DFT results

Within hybrid DFT (HSE06), BaGa2SiSe6 (space group P1) is found to have a computed energy gap of 3.04 eV. Experiment gives BaGa2SiSe6 (alloy, R3) a band gap of 2.88 eV.
Within DD-RSH-CAM with spin-orbit coupling, B6CdO18Sr6Zr (space group R-3, #148) is found to have a computed energy gap of 7.96 eV.